CsInO₂ (space group R3̄m, #166); r²SCAN; volume 17.0 Å³/atom
YCoSn (space group Pnma), no spin; r²SCAN; volume 20.1 Å³/atom
Hf₃Ga₂ (space group P4/mbm, #127); r²SCAN; volume 19.1 Å³/atom
Ni₅Mn₂O₈ (space group Immm, #71); r2SCAN+U; volume 9.9 Å³/atom
CaTm₂O₄ (space group Pnma, #62); HSE; volume 13.3 Å³/atom
CsCuF3 (space group C2/c); r²SCAN; volume 18.1 Å³/atom
Hg-1234 (Ba₂Ca₃Cu₄HgO₁₀); r²SCAN; volume 14.2 Å³/atom
P-gold monobromide; r2SCAN+rVV10; volume 27.2 Å³/atom; vs measured: volume = 28.02 Å³/atom (diffraction)
Li₂NiW₂O₈ (space group P1̄, #2); r2SCAN+U; volume 10.3 Å³/atom; vs measured: volume = 10.34 Å³/atom (diffraction)
SrFeH₈ (space group Cmcm, #63), spin polarization neglected; GGA-PBE; volume 8.6 Å³/atom
KRuI₃ (space group P6₃/mmc, #194); r2SCAN+rVV10; volume 34.5 Å³/atom
LiHf₂AsS₃ (space group P1̄, #2), spin polarization neglected; r²SCAN; volume 21.5 Å³/atom
Cs₂TiS₅ (space group P2₁, #4); r2SCAN+rVV10; volume 31.0 Å³/atom
LiCdF₃ (space group Pnma, #62); r²SCAN; volume 12.2 Å³/atom
NbGaSb (space group P4/nmm, #129); r²SCAN; volume 19.3 Å³/atom
LiNbN₂ (space group R3̄m, #166); r²SCAN; volume 10.4 Å³/atom
α-cobalt diiodide (space group P3̄m1, #164); r2SCAN+rVV10; volume 30.6 Å³/atom
ordered SrBr₀.₅Cl₁.₅ (space group Pn3̄m, #224); r²SCAN; volume 29.9 Å³/atom
Pt₂Sn₃ (space group P6₃/mmc, #194); r²SCAN; volume 23.6 Å³/atom; vs measured: volume = 21.08 Å³/atom (diffraction)
Pa₂RhSb₄ (space group P4̄m2, #115); GGA-PBE; volume 25.3 Å³/atom
ScRuRhSb (space group F4̄3m, #216); r²SCAN; volume 16.4 Å³/atom
YMnAl (space group Amm2, #38); r²SCAN; volume 20.1 Å³/atom
La₂TmMg (space group P4/mmm, #123); GGA-PBE; volume 32.2 Å³/atom
Mn₂OF₃ (space group Imma, #74); r2SCAN+U; volume 11.9 Å³/atom
Ca₂HgGe (space group Fm3̄m, #225); r²SCAN; volume 25.2 Å³/atom
Tm(OH)₂Cl (space group P2₁/m, #11); optB86b-vdW; volume 11.4 Å³/atom; vs measured: volume = 11.73 Å³/atom (140 K, diffraction)
LaAgSn (space group F-43m); r²SCAN; volume 28.3 Å³/atom
KH₂SCl (space group Pmma, #51); r2SCAN+rVV10; volume 22.5 Å³/atom
RbSb₂O₅F (space group I4̄m2, #119); r2SCAN+rVV10; volume 15.2 Å³/atom
LiHfPtIn (space group F-43m); GGA-PBE; volume 17.3 Å³/atom
LaNiIn₄ (space group Cmcm, #63); r²SCAN; volume 23.0 Å³/atom; vs measured: volume = 22.78 Å³/atom (diffraction)
TaNbTe (space group P4/nmm, #129); GGA-PBE; volume 22.6 Å³/atom